Calculated properties

compound & symmetry & theory & V/N [Å3/atom] & observed \\
\hline
PtPd4Ni4 & I4/mmm & PET-OMat-S (machine-learned potential) & 13.5 & - \\
LiCu3 & R-3m & SevenNet-l3i5 (machine-learned potential) & 11.9 & - \\
SnAu2SbBi2 & Cm & HSE06 & 27.5 & - \\
NaGaTe2 & I-42d & HSE06 & 34.1 & - \\
V2TiO5 & Cmcm & r²SCAN & 11.3 & - \\
La5CoAu2 & Pbam & r²SCAN+rVV10 & 28.5 & - \\
LaRh4Sn6 & I-42m & PBEsol & 21.1 & - \\
BaSr3Rh2H10 & Pmm2 & r²SCAN & 14.4 & - \\
As2SeSBr2 & Pm & HSE06+D3 & 26.7 & - \\
Pd3Pb & R-3m & r²SCAN & 17.0 & Pd3Pb (Pm-3m): volume = 16.16 Å³/atom (diffraction) \\
ZrWO4 & I41/amd & r²SCAN & 10.4 & - \\
AgSbHF5 & I4mm & PBEsol & 17.9 & - \\
Hf4Ag3PdCu4 & I4mm & HSE06 & 16.7 & - \\
UNi3Pt2 & Imm2 & rVV10 & 15.5 & - \\
Ti6CrIr5 & Cmmm & PBEsol & 14.3 & - \\
CoNiCu2 & C2/m & EAM (force field) & 11.5 & - \\
V9Te2Se6 & P1 & MACE-MPA-0 (machine-learned potential) & 18.4 & - \\
SrAgBi & F-43m & r²SCAN & 30.6 & SrAgBi (P63/mmc): volume = 29.10 Å³/atom (diffraction) \\
Pb4Sn2Mg2Te3S5 & P1 & PBEsol & 27.0 & - \\
SrNi2Zn3 & P6/mmm & HSE06 & 16.9 & - \\
SrBaCdPbTe4 & P-1 & r²SCAN & 36.5 & - \\
In6P4SbAs & Pm & PBEsol & 27.3 & - \\
cubic MoC & Fm-3m & LDA & 10.0 & - \\
SrZnAsF & P4/nmm & SevenNet-0 (machine-learned potential) & 19.7 & - \\
ScZrS3 & P-6c2 & SevenNet-0 (machine-learned potential) & 22.2 & - \\
CaF2 & Fm-3m & PET-OMat-S+D3(BJ) (machine-learned potential) & 13.7 & volume = 13.59 Å³/atom (diffraction) \\
Sc2NbVO8 & Amm2 & MACE-MPA-0 (machine-learned potential) & 14.1 & - \\
NbSn2Se6 & C2/m & rVV10 & 26.2 & - \\
Cd4Hg2SeSTe4 & C222 & PBEsol & 31.6 & - \\
Cd4ZnS5 & Imm2 & PET-OMAD-S (machine-learned potential) & 23.5 & - \\
AgSbSe3 & C2/m & PBEsol & 26.4 & - \\
YSc2Pd4Zn & R-3m & PBEsol & 17.5 & - \\